Simulation summary

## Ta3O7F (Cmmm), S substituting for O (site 3 of 3), 14.3% S
HSE06 results
lattice parameter a: 6.665 angstrom
cell length b: 11.54 angstrom
cell parameter along the c axis: 3.787 angstrom
mean dopant–neighbour distance over the 3 closest atoms: 2.465 angstrom
lattice volume change on a per-atom basis: 9.708 %

## Ag2Te2Se (C2/m)
PBEsol results
lattice parameter a: 7.186 angstrom
cell length b: 4.085 angstrom
cell parameter along the c axis: 8.927 angstrom
crystallographic density D_x: 7.244 g/cc
average nearest-neighbor distance: 2.754 angstrom
lattice angle β of the conventional cell: 105.9 °

## TaWMo2 (Imm2)
r2SCAN results
lattice parameter a: 3.187 angstrom
cell length b: 4.499 angstrom
cell parameter along the c axis: 9.037 angstrom
crystallographic density D_x: 14.27 g/cc
average nearest-neighbor distance: 2.741 angstrom
minimum nearest-neighbour distance: 2.735 angstrom

## stannite Cu2ZnGeTe4, niobium on the zinc site, substituted fraction x = 1/5
r2SCAN results
lattice parameter a: 6.057 angstrom
cell parameter along the c axis: 12.02 angstrom
mean dopant–neighbour distance over the 4 closest atoms: 2.657 angstrom
lattice volume change on a per-atom basis: 1.183 %

## Fe3Sn (P6_3/mmc)
PBEsol results
lattice parameter a: 5.352 angstrom
cell parameter along the c axis: 4.254 angstrom
observed: a = 5.462, c = 4.349 Å (powder XRD)

## SbS2, sheet
HSE06 results
remark: doubtful: the cell's symmetry or starting geometry may have kept it from a lower structure
lattice parameter a: 3.928 angstrom
cell length b: 13.77 angstrom

## Sr2MgAu4Ge3 (P-4m2), silver on the gold site (site 1 of 3), substituted fraction x = 1/16
r2SCAN results
lattice parameter a: 4.461 angstrom
cell parameter along the c axis: 10.93 angstrom
mean dopant–neighbour distance over the 4 closest atoms: 2.693 angstrom
lattice volume change on a per-atom basis: 0.055 %

## MnGaGe (P4/nmm), nickel on the gallium site, substituted fraction x = 1/8
PBEsol results
lattice parameter a: 3.829 angstrom
cell parameter along the c axis: 5.814 angstrom
mean dopant–neighbour distance over the 9 closest atoms: 2.545 angstrom
lattice volume change on a per-atom basis: -1.500 %

## Sr2Pd4Zn5 (Fmmm), cadmium on the zinc site (site 3 of 3), substituted fraction x = 1/15
r2SCAN results
lattice parameter a: 5.539 angstrom
cell length b: 9.787 angstrom
cell parameter along the c axis: 16.04 angstrom
mean dopant–neighbour distance over the 6 closest atoms: 2.727 angstrom
lattice volume change on a per-atom basis: 1.328 %

## Bi2Ge3O9 (P63/m), Cd substituting for Bi, 1 in 4
r2SCAN results
lattice parameter a: 6.841 angstrom
cell parameter along the c axis: 10.18 angstrom
lattice volume change on a per-atom basis: -1.882 %

## BiSb2GaSe6, zinc on the gallium site in a sheet, substituted fraction x = 1/4
PBEsol results
lattice parameter a: 3.981 angstrom
cell length b: 6.811 angstrom
z_max − z_min of the atomic positions: 7.152 angstrom
mean dopant–neighbour distance over the 4 closest atoms: 2.526 angstrom
per-atom area change ΔA/A_0: -0.398 %

## V3Fe (Pm-3n), Cr substituting for Fe, 1 in 8
r2SCAN results
lattice parameter a: 4.623 angstrom
mean dopant–neighbour distance over the 12 closest atoms: 2.595 angstrom
lattice volume change on a per-atom basis: 0.551 %

## rock-salt PbTe (Fm-3m), Ti substituting for Pb, 1 in 16
r2SCAN results
lattice parameter a: 6.497 angstrom
mean dopant–neighbour distance over the 6 closest atoms: 3.051 angstrom
lattice volume change on a per-atom basis: -1.784 %

## Ta4GaAlC2 (P-6m2)
r2SCAN results
lattice parameter a: 3.088 angstrom
cell parameter along the c axis: 13.77 angstrom
crystallographic density D_x: 12.34 g/cc
average nearest-neighbor distance: 2.339 angstrom
minimum nearest-neighbour distance: 2.176 angstrom

## Ti4AlN3 MAX phase, arsenic on the aluminum site, x_As = 12.5%
r2SCAN results
lattice parameter a: 2.986 angstrom
cell parameter along the c axis: 23.26 angstrom
mean dopant–neighbour distance over the 12 closest atoms: 2.879 angstrom
lattice volume change on a per-atom basis: -0.249 %

## Sr4Pt2Au (R-3m)
r2SCAN results
lattice parameter a: 5.238 angstrom
cell parameter along the c axis: 25.78 angstrom
crystallographic density D_x: 7.625 g/cc
average nearest-neighbor distance: 3.194 angstrom
minimum nearest-neighbour distance: 3.181 angstrom

## Lu2S2Te (Immm), chlorine on the sulfur site, substituted fraction x = 1/10
r2SCAN results
lattice parameter a: 4.063 angstrom
cell length b: 5.289 angstrom
cell parameter along the c axis: 12.95 angstrom
mean dopant–neighbour distance over the 4 closest atoms: 2.809 angstrom
lattice volume change on a per-atom basis: -1.155 %

## Y3Ga2Ge2 (C2/m)
r2SCAN results
lattice parameter a: 10.71 angstrom
cell length b: 4.229 angstrom
cell parameter along the c axis: 7.466 angstrom
crystallographic density D_x: 5.912 g/cc
average nearest-neighbor distance: 2.704 angstrom
lattice angle β of the conventional cell: 113.7 °

## SrLaPd2As2 (P-3m1)
r2SCAN results
lattice parameter a: 4.345 angstrom
cell parameter along the c axis: 8.475 angstrom
crystallographic density D_x: 7.061 g/cc
average nearest-neighbor distance: 2.764 angstrom
minimum nearest-neighbour distance: 2.509 angstrom

## Ga4P3Sb (I-42m)
r2SCAN results
lattice parameter a: 5.626 angstrom
cell parameter along the c axis: 11.20 angstrom

## FeAl3 (P42/mnm)
HSE06 results
lattice parameter a: 6.204 angstrom
cell parameter along the c axis: 6.265 angstrom

## ZrIrIn5 (P4/mmm)
r2SCAN results
lattice parameter a: 4.573 angstrom
cell parameter along the c axis: 7.306 angstrom

## α-PbO2-type SnO2 (Pbcn), lutetium on the tin site, x_Lu = 25%
r2SCAN results
lattice parameter a: 4.816 angstrom
cell length b: 5.839 angstrom
cell parameter along the c axis: 5.318 angstrom
mean dopant–neighbour distance over the 6 closest atoms: 2.199 angstrom
lattice volume change on a per-atom basis: 5.022 %

## ZrPt8 (I4/mmm)
r2SCAN results
lattice parameter a: 8.442 angstrom
cell parameter along the c axis: 3.970 angstrom
crystallographic density D_x: 19.39 g/cc
average nearest-neighbor distance: 2.795 angstrom
minimum nearest-neighbour distance: 2.787 angstrom
observed: a = 8.413, c = 3.955 Å (polycrystal, X-ray diffraction at room temperature)